Calculated properties

crystal & symmetry & system & theory & remark & mean atomic volume [Å^3/atom] & expt. \\
\hline
β-silicon carbide & - & +2.4% uniaxial strain along [001] & EDIP (force field) & - & 10.5 & unstrained SiC (F-43m): volume 10.35 Å³/atom (diffraction) \\
trigonal IrCo2 & P-3m1 & -1.2% uniaxial strain along [0001] & MACE-MPA-0 (machine-learned potential) & not the ground state & 12.4 & - \\
SiGe2 & P-3m1 & - & LAK & - & 22.8 & - \\
wurtzite cadmium sulphide & - & - & PBE+D3(BJ) & - & 25.2 & volume 25.12 Å³/atom (diffraction) \\